Within AM05, trigonal Zn₄S₃Se (No. 156) is found to have a V/N of 21 Å3/atom.
Within PBEsol, monoclinic Mo₄W₃Al (No. 3) is found to have a V/N of 15 Å3/atom.
orthorhombic SnNiCu₂ (No. 38) was studied in PBEsol, where its V/N equals 13 Å3/atom. In the lab, SnNiCu2 (Fm-3m) shows a volume of 13.26 Å³/atom (diffraction).
Within PBEsol, cubic LiCs₂SbI₆ (No. 225) (under 3 GPa) is found to have a V/N of 36 Å3/atom.
Within PBE+U, tetragonal VMnBa₃O₇ (No. 107) is found to have a V/N of 14 Å3/atom.
tetragonal Au₄LaRbO₈ (No. 82) was studied in MACE-MPA-0+D3(BJ) (machine-learned potential), where its V/N equals 15 Å3/atom.
Within PBEsol, trigonal ZnCd₂Se₃ (No. 156) is found to have a V/N of 26 Å3/atom.
Within AM05, tetragonal Hg₅STe₄ (No. 139) is found to have a V/N of 25 Å3/atom.
Within PBE, LaScAl2O6 (R32) is found to have a V/N of 11 Å3/atom.
orthorhombic ZnMgO₂ (No. 59) (uniaxial strain ∥ [001]: +2.4%) was studied in PBE, where its V/N equals 10 Å3/atom.
orthorhombic CuCoTi (No. 74) was studied in PBEsol, where its V/N equals 12 Å3/atom.
Na3SI (Pm-3m) (started as Pm-3m) was studied in r2SCAN+D3(BJ), where its V/N equals 28 Å3/atom.
hexagonal WTaN₂ (No. 187) was studied in revTPSS, where its V/N equals 11 Å3/atom.
trigonal AlGaIn₂N₄ (No. 156) was studied in GFN1-xTB (tight binding), where its V/N equals 15 Å3/atom.
Within vdW-DF-C09, monoclinic NbTa₃N₄O₄ (No. 8) (ε_biax = +1% in the (001) plane) is found to have a V/N of 14 Å3/atom.
tetragonal perovskite lead titanium oxide (uniaxial strain ∥ [110]: +1.6%) was studied in PET-OMat-S+D3(BJ) (machine-learned potential), where its V/N equals 13 Å3/atom. In experiments on unstrained PbTiO3 (P4mm), the volume is 12.66 Å³/atom (90 K, diffraction).